Calculations on Cl3F in Cmc21 (at 4 GPa) with r2SCAN+D3(BJ) (remark: without LO-TO splitting) yield an ω_max(Γ) of 522 cm⁻¹.
Calculations on SrGa3 in R-3m with BEEF-vdW yield a volume of 24.8 Å³ per atom.
With DFT-HSE06, we obtain for LiAgS in Cmme a calculated minimum direct band gap of 3.384 eV.
Calculations on Cu2In in Fd-3m with DFT (LDA) yield a mean density of states in a window of roughly ±0.2 eV centred on EF of 0.221 states/eV per atom.
With DFT-HSE06, we obtain for Ru4PtAl5 in P4/mmm a formation energy per atom of -0.95 eV atom⁻¹.
Calculations on MgBi4O8 in P-1 with HISS yield a calculated minimum direct band gap of 2.803 eV.
With optB88-vdW, we obtain for CaAg3Zn2 in Cmmm a formation energy per atom of -0.28 eV atom⁻¹.
Calculations on InAl5N6 in P3m1 with DFT-r2SCAN yield a calculated band gap of 1.88 eV.
With DFT-PBEsol, we obtain for Mg4Si3GeN8 in P1 (-1.2% uniaxial strain along [010]) an energy relative to the unstrained structure of 1.104 meV per atom and a longitudinal stress in uniaxial tension (+) or compression (−) of -2.672 GPa.
With DFT-r2SCAN, we obtain for Mo3Cu in Immm a density ρ of 9.847 g cm⁻³, an average nearest-neighbour interatomic distance of 2.626 angstrom, an a of 3.270 angstrom, a cell length b of 4.277 angstrom, a cell parameter along the c axis of 8.474 angstrom and a mean distance between the copper site and the 14 closest atoms of 2.864 angstrom.
Calculations on LaMn2Sb2 in P-3m1 with DFT-r2SCAN yield a mean density of states in a window of roughly ±0.2 eV centred on EF of 0.529 states/eV per atom, a G_VRH of 29.74 GPa, a modulus of elasticity (Hill average) of 76.34 GPa, a maximum site-projected spin moment of 4.130 Bohr magnetons, a Poisson's ratio νH in the Hill approximation of 0.284 and a speed of sound (longitudinal, polycrystalline) of 4.021 km s⁻¹.
With sX-LDA, we obtain for magnesium silicon phosphide (MgSiP2) in Pna21 a calculated minimum direct band gap of 2.224 eV. Experiment gives MgSiP2 (I-42d) a band gap of 2.2 eV.